1. Mn3Fe5 (I4/mmm): DFT-LDA density of states within about 0.2 eV of the Fermi energy 1.304 states/eV per atom, spin polarization near the Fermi level 49.05 %, largest on-site spin moment 1.973 μ_B
2. CrP (I41md), on the lattice of VP: SOGGA11 density of states within about 0.2 eV of the Fermi energy 0.966 states/eV per atom, mean Fermi speed 1.997 10⁵ m/s, largest on-site spin moment 0.569 μ_B
3. gallium monoselenide (GaSe) (Fm-3m): HSE06 hybrid DFT density of states within about 0.2 eV of the Fermi energy 0.387 states/eV per atom, mean Fermi speed 10.27 10⁵ m/s
4. SnMn3 (P63/mmc), at 6 gigapascals: HSE12s density of states within about 0.2 eV of the Fermi energy 0.453 states/eV per atom, spin polarization near the Fermi level -47.59 %, largest on-site spin moment 3.821 μ_B; vs measured: SnMn3 (P63/mmc) at ambient pressure: ordered moment = 3 μB (for Mn, by neutron diffraction)
5. BiNi6Cr (P4/mmm): r2SCAN meta-GGA (remark: doubtful) density of states within about 0.2 eV of the Fermi energy 1.035 states/eV per atom, spin polarization near the Fermi level 13.95 %
6. Al2NiFe (P4/mmm): GAM density of states within about 0.2 eV of the Fermi energy 0.591 states/eV per atom, mean Fermi speed 2.890 10⁵ m/s
7. Ga3AsTe3 (R3m), at 6 gigapascals: HSE06 hybrid DFT density of states within about 0.2 eV of the Fermi energy 0.260 states/eV per atom
8. AlFe4Si3 (P4/mmm): HSE06 hybrid DFT density of states within about 0.2 eV of the Fermi energy 0.136 states/eV per atom
9. CrRu2Rh6 (C2/m): r2SCAN meta-GGA density of states within about 0.2 eV of the Fermi energy 1.060 states/eV per atom
10. W2Co3Al3 (P4mm): DFT-LDA density of states within about 0.2 eV of the Fermi energy 0.816 states/eV per atom
11. corundum-type divanadium trioxide (R-3c), +0.5% biaxial strain parallel to (11-20): MS-B86bl density of states within about 0.2 eV of the Fermi energy 0.351 states/eV per atom, spin polarization near the Fermi level 100 %, largest on-site spin moment 1.916 μ_B; vs measured: unstrained V2O3 (R-3c): ordered moment = 1.2 μB (for V)
12. Mn3Ge (Pm-3m): r2SCAN meta-GGA density of states within about 0.2 eV of the Fermi energy 0.609 states/eV per atom, mean Fermi speed 2.721 10⁵ m/s, spin polarization near the Fermi level -38.43 %, largest on-site spin moment 3.098 μ_B; vs measured: Mn3Ge (hexagonal, P63/mmc): ordered moment = 2 μB (for Mn, neutron diffraction)
13. SnBiTe3 (P21/m): DFT (PBEsol) density of states within about 0.2 eV of the Fermi energy 0.401 states/eV per atom
14. Pd3Fe5Pt2 (P2/m), lattice fixed to that of Mn2Fe5Pd3: DFT (PBEsol) density of states within about 0.2 eV of the Fermi energy 0.567 states/eV per atom, spin polarization near the Fermi level -34.19 %, largest on-site spin moment 2.804 μ_B
15. Pb4Pd3 (R-3m): vdW-DF2 density of states within about 0.2 eV of the Fermi energy 0.556 states/eV per atom
16. ZnAu2Ba2 (C2/m): WC density of states within about 0.2 eV of the Fermi energy 0.637 states/eV per atom
17. FeCoAl (I4mm), on the lattice of FeCoGa: r2SCAN meta-GGA density of states within about 0.2 eV of the Fermi energy 0.502 states/eV per atom, mean Fermi speed 4.748 10⁵ m/s, spin polarization near the Fermi level -39.84 %, largest on-site spin moment 2.790 μ_B
18. Y2CS (R-3m): DFT-LDA density of states within about 0.2 eV of the Fermi energy 0.081 states/eV per atom
19. Al3CoW2 (R-3m): v2-sregTM density of states within about 0.2 eV of the Fermi energy 0.301 states/eV per atom
20. MgCu2-type Mo2Hf: HSE06 hybrid DFT density of states within about 0.2 eV of the Fermi energy 0.377 states/eV per atom
21. Ni2PtFeMn2 (P3m1): SCAN density of states within about 0.2 eV of the Fermi energy 0.612 states/eV per atom, spin polarization near the Fermi level -52.48 %, largest on-site spin moment 3.811 μ_B
22. Pt4Fe2SeS3 (Cm): DFT-LDA density of states within about 0.2 eV of the Fermi energy 0.565 states/eV per atom
23. Zr4RuRh (P4/mmm): SCAN density of states within about 0.2 eV of the Fermi energy 0.739 states/eV per atom
24. Rh2ScYbTe2 (P-4m2), (001) biaxial strain, ε∥ = +1%, ε⊥ = 0: DFT (PBEsol) (remark: doubtful: two programs disagree under PBEsol) density of states within about 0.2 eV of the Fermi energy 0.580 states/eV per atom, strain-induced change in total energy 2.957 meV atom⁻¹
25. Ag5Al4 (Immm), +2.4% biaxial strain in the (010) plane, other dimensions held: LAK density of states within about 0.2 eV of the Fermi energy 0.353 states/eV per atom
26. Pt2PdSi4 (R-3m): mBEEF density of states within about 0.2 eV of the Fermi energy 0.315 states/eV per atom
27. AlWO4 (Cmmm), uniaxially strained by +1.5% along [010]: DFT (PBEsol) density of states within about 0.2 eV of the Fermi energy 0.224 states/eV per atom, strain-induced change in total energy 2.511 meV atom⁻¹, tension-positive uniaxial stress 5.286 GPa
28. Ag4Sn (C2/m), +3.6% biaxial strain in the (100) plane: r2SCAN meta-GGA density of states within about 0.2 eV of the Fermi energy 0.255 states/eV per atom, average in-plane normal stress (+ tensile, − compressive) 1.483 GPa
29. Heusler Co2MnGe, +3% biaxial strain parallel to (001): r2SCAN meta-GGA density of states within about 0.2 eV of the Fermi energy 0.358 states/eV per atom, mean Fermi speed 5.002 10⁵ m/s, spin polarization near the Fermi level 66.70 %, largest on-site spin moment 3.296 μ_B, orbital contribution to the magnetic moment of the most magnetic element 0.012 μ_B, strain-induced change in total energy 17.67 meV atom⁻¹; vs measured: unstrained Co2MnGe (L21, Fm-3m): ordered moment = 3.6 μB (for Mn)
30. Ru3ZnSi2 (P4/mmm), at 9 GPa: DFT (PBEsol) density of states within about 0.2 eV of the Fermi energy 0.613 states/eV per atom
31. Ti5Mo4 (P-3m1), +2.4% biaxial strain in the (10-10) plane: r2SCAN meta-GGA density of states within about 0.2 eV of the Fermi energy 1.168 states/eV per atom, strain-induced change in total energy 10.36 meV atom⁻¹, average in-plane normal stress (+ tensile, − compressive) 3.515 GPa
32. FeTa6P2 (P-62m), sheared by +3.38% between the [1-100] and [11-20] axes: HSE06 hybrid DFT density of states within about 0.2 eV of the Fermi energy 0.534 states/eV per atom, strain-induced change in total energy 5.901 meV atom⁻¹, shear stress τ 3.695 GPa